DFT results

At the r²SCAN+rVV10 level, As1 Pd1 Se1 (P213) shows a formation enthalpy of -0.40 eV/atom.

According to r²SCAN+U, Co3 Mn1 O4 (I4/mmm) has a harmonic volumetric heat capacity at 298 K (r2SCAN+U) of 3.49 MJ/(m³·K).

At the r²SCAN level, Li2CN2 (I4/mmm) shows a formation enthalpy of -0.77 eV/atom.

At the r²SCAN level, BaAg2S2 (P-3m1) shows an electron band mass of 0.23 m_0.

According to HSE06, Ba2AlSbO6 (Fm-3m) has a calculated minimum direct energy gap of 3.43 eV, a calculated energy gap including spin-orbit interaction of 3.43 eV, a density of 6.87 g/cm^3 and an energy above the convex hull of competing phases of 43 meV atom⁻¹.

As measured, Ga1 In1 S3 (P61) has a band gap of 2.73 eV (imaging spectroscopic ellipsometry). According to HSE06, Ga1 In1 S3 (Cmc21) has a calculated Eg of 2.77 eV.

At the AMSET without the carriers' screening of phonons (r²SCAN's bands fitted to HSE06's, with spin-orbit coupling) level, As1 Ga2 In1 Te3 (Cm) (temperature: 300, bands: hse06, carriers: holes, doping: 19) shows a Seebeck coefficient calculated with AMSET at 300 K and a hole concentration of 10¹⁹ cm⁻³ of 289 uV/K.

At the r²SCAN level, B6 K1 (Pm-3m) shows a formation enthalpy of -0.08 eV/atom.

According to r²SCAN+D4, LuOBr (Pmmn) has a magnetic moment of 0.00 Bohr magnetons per atom.

Experiment gives CuAl2 (I4/mcm) a volume of 14.96 Å³/atom (diffraction) and a formation enthalpy of -9.75 kcal/mol, or -0.141 eV/atom (298 K). According to PBEsol, C16 CuAl2 (compare: structure) has a GGA-PBEsol atomic volume of 14.45 Å³/atom and a PBEsol formation enthalpy ΔHf at 0 K of -0.174 eV/atom.

According to Boltzmann equation in PET-OMAD (on a structure that the potential relaxed and DFT didn't), S3 Sc2 (Immm) (temperature: 300) has a MLIP-BTE mean free path Λ50 at 50% thermal conductivity accumulation at 300 K of 32.1 nm.

At the r²SCAN level, AuCu3-type YTl3 (Pm-3m) shows a magnetic moment of 0.00 Bohr magnetons per atom.